Computed values

hexagonal La<sub>2</sub>O<sub>3</sub> (space group P-3m1) (uniaxially strained by -1% along [11-20]) was studied in DFT-PBEsol (remark: without LO-TO splitting), where its highest-frequency Γ mode without LO–TO splitting equals 440 cm⁻¹. In experiments on unstrained La2O3 (P-3m1), the highest zone-centre phonon is 408 cm⁻¹ (single crystal, Raman spectroscopy).
NiRhMnHf (space group F-43m) was studied in WC, where its volume equals 15 Å^3/atom.
Al<sub>2</sub>CuNiRu<sub>2</sub> (space group P4mm) (at p = 5 GPa) was studied in DFT (r2SCAN), where its theoretical VBM–CBM gap equals 0.0 eV.
ZrNiCoSi<sub>2</sub> (space group F222) was studied in PET-OMat-S (machine-learned potential), where its Hill shear modulus equals 73.63 GPa, its E<sub>VRH</sub> equals 192.5 GPa, its Poisson's ratio (Voigt–Reuss–Hill average) equals 0.307, its longitudinal wave velocity of the polycrystalline aggregate equals 6.404 km s⁻¹, its transverse elastic wave velocity in the polycrystal equals 3.379 km s⁻¹ and its Debye temperature from elastic constants equals 470.6 K.
Mo<sub>11</sub>W (space group Immm) was studied in DFT (r2SCAN), where its volume equals 16 Å^3/atom.
PtNb (space group P2/m) was studied in MACE-MPA-0 (machine-learned potential) (remark: without LO-TO splitting), where its highest-frequency Γ mode without LO–TO splitting equals 206 cm⁻¹.
Within PET-MAD-S 1.6 (machine-learned potential), Zn<sub>2</sub>Au<sub>2</sub>Sr<sub>3</sub>As<sub>4</sub> (space group P-3m1) is found to have a heat of formation of -0.9 eV/atom.
Within BEEF-vdW, RuSrBa<sub>2</sub>S<sub>6</sub> (space group I4/m) (remark: doubtful: the average over energy may be far from the value at the Fermi level itself, and can even change the other way) is found to have a density of states within about 0.2 eV of the Fermi energy of 0.544 states/eV per atom.
AlLiO<sub>2</sub> (space group P6<sub>3</sub>/mmc) was studied in DFT-PBEsol, where its average electron effective mass equals 0.46 m₀.
CGeSi (space group P-3m1) was studied in DFT (r2SCAN), where its density of states within about 0.2 eV of the Fermi energy equals 0.153 states/eV per atom.
Within TM, VZr<sub>2</sub>SSe<sub>5</sub> (space group P3m1) is found to have a magnetization M of 0.1 μB per atom.
CaP<sub>2</sub>S<sub>4</sub> (space group I4/m) was studied in DFT-PBEsol (remark: without LO-TO splitting), where its highest-frequency Γ mode without LO–TO splitting equals 291 cm⁻¹.
TiCo<sub>2</sub>Si<sub>2</sub> (space group I4/mmm) was studied in PET-OMat-S (machine-learned potential) (remark: without LO-TO splitting), where its highest-frequency Γ mode without LO–TO splitting equals 528 cm⁻¹.
Al<sub>2</sub>Ru<sub>2</sub>Pr<sub>2</sub>C (space group C2/m) was studied in DFT-PBEsol, where its mean Pr-site bond distance (CN = 2) equals 2.703 Å.
Within hybrid DFT (HSE06), SrBaGeAs<sub>2</sub> (space group P2<sub>1</sub>) ((001)-plane biaxial strain: -0.75%) is found to have a theoretical VBM–CBM gap of 1.0 eV.
Pu<sub>2</sub>O<sub>3</sub> (space group P-3m1) was studied in LDA+U, where its volume equals 14 Å^3/atom. Experimentally, Pu2O3 (P-3m1) has a volume of 15.10 Å³/atom (diffraction).
Within hybrid DFT (HSE06), ordered Cd<sub>0.625</sub>Hg<sub>0.375</sub>S (space group P3m1) ((11-20)-plane biaxial strain: -0.8%) is found to have a theoretical E<sub>g</sub> (direct) of 1.239 eV.
Within PET-MAD-S 1.6+D3(BJ) (machine-learned potential), Ag<sub>2</sub>ScAsS<sub>4</sub> (space group P2/m) is found to have a bulk modulus K of 78 GPa.
Within SevenNet-l3i5 (machine-learned potential), PdS2 (space group Pnnm) (+3.6% biaxial strain in the (100) plane, other dimensions held) is found to have an elastic strain energy of 30.18 meV/atom and a half-trace of the in-plane stress tensor (compression negative) of 6.646 GPa.
Ge<sub>2</sub>Sb<sub>2</sub>Te<sub>3</sub>S<sub>2</sub> (space group Cm) was studied in DFT (r2SCAN), where its mean Ge-site bond distance (CN = 6) equals 2.965 Å.
SrIn2SnO6 (space group R-3) was studied in DFT (LDA), where its average electron effective mass equals 0.31 m₀.
Within DFT (r2SCAN), Co<sub>2</sub>Au<sub>2</sub>TeO<sub>6</sub> (space group C2/m) ((010)-plane biaxial strain: +4.5%) is found to have a maximum first-shell Te–neighbour separation r<sub>max</sub> of 1.993 Å and a strain along the (010) plane normal of -2.864 %.
Within PBEsol+DMFT, TaNi4 (space group I4/m) is found to have a largest screened d-shell local moment in the paramagnetic phase of 0.118 Bohr magnetons, a largest instantaneous d-electron local moment of 1.033 Bohr magnetons and a quasiparticle mass enhancement of 1.420.
Within hybrid DFT (HSE06), ordered ZnS<sub>0.625</sub>Se<sub>0.25</sub>Te<sub>0.125</sub> (space group P3m1) ((0001)-plane biaxial strain: -1.5%) is found to have a theoretical VBM–CBM gap of 1.1 eV.